AgBiCr$_{4}$O$_{14}$ in I4 was studied in r²SCAN, where its mean atomic volume equals 14.7 Å³ per atom. In experiments on it, the volume is 14.67 Å³/atom (diffraction).

Within r2SCAN+rVV10, RuTe2 in Pa-3 is found to have a mean atomic volume of 22.0 Å³ per atom. Measurements on it find a volume of 21.75 Å³/atom (diffraction).

Ag$_{3}$Mg$_{4}$In$_{2}$AlS$_{10}$ in C2 was studied in r²SCAN, where its mean atomic volume equals 23.1 Å³ per atom.

Within r²SCAN, Nd$_{2}$MgNi$_{2}$ in P4/mbm is found to have a mean atomic volume of 21.7 Å³ per atom.

BaAc7Sb5Te2Se in R3m was studied in r2SCAN+rVV10, where its mean atomic volume equals 38.0 Å³ per atom.

Within r2SCAN+D4, Bi$_{6}$MoO$_{9}$Cl$_{6}$ in Pc is found to have a mean atomic volume of 17.9 Å³ per atom.

Ir$_{4}$Si$_{9}$ in I4/m was studied in r²SCAN, where its mean atomic volume equals 15.3 Å³ per atom.

Within r²SCAN, Tl$_{4}$Sn$_{3}$O$_{12}$ in P$\bar{1}$ is found to have a mean atomic volume of 13.1 Å³ per atom.